| Formula | Symmetry | Case | Method | Remark | Result | experiment |
|---|---|---|---|---|---|---|
| BaNb$_{5}$O$_{8}$ | #83 | - | r2SCAN | - | cell length a 6.623 Å; c 4.119 Å; crystal density 6.709 g/cc; average distance from each atom to its closest neighbor 2.131 Å | - |
| Co6SnO8 | I4/mmm | - | PBE+U | - | magnetization M 0.0 Bohr magnetons per atom | - |
| MgBeZn$_{4}$Se$_{6}$ | #156 | - | HSE06 | - | theoretical bandgap energy 2.7 eV | - |
| CaRhF6 | R-3 | - | PBEsol+DMFT | - | maximum long-time d-shell magnetic moment in the paramagnetic phase 0.920 μB; largest unscreened (instantaneous) d-shell local moment 1.344 μB | - |
| Bi$_{2}$InSe$_{4}$Cl | #12 | - | r2SCAN | doubtful: it relaxed to a cell whose proportions differ from the given one's by over 8% | Hill-averaged shear modulus G$_{H}$ 15.90 GPa; Young's modulus (Voigt–Reuss–Hill average) 39.84 GPa; Poisson's ratio (Hill) 0.253; polycrystalline longitudinal sound velocity 2.699 km/s; aggregate shear-wave velocity V$_{S}$ 1.552 km/s | - |
| NpSn$_{3}$ | #221 | (001) plane strained biaxially by +4.5%, remaining dimensions unchanged | HSE06 | - | theoretical bandgap energy 0.0 eV | unstrained NpSn3 (Pm-3m): band gap 0 eV (a metal, no gap) |
| HfMo$_{2}$Si$_{2}$C$_{5}$ | #156 | - | PBEsol+DMFT | - | theoretical bandgap energy 0.0 eV | - |
| Ba4SiF4 | C2/m | - | HSE06 | - | theoretical bandgap energy 0.0 eV | - |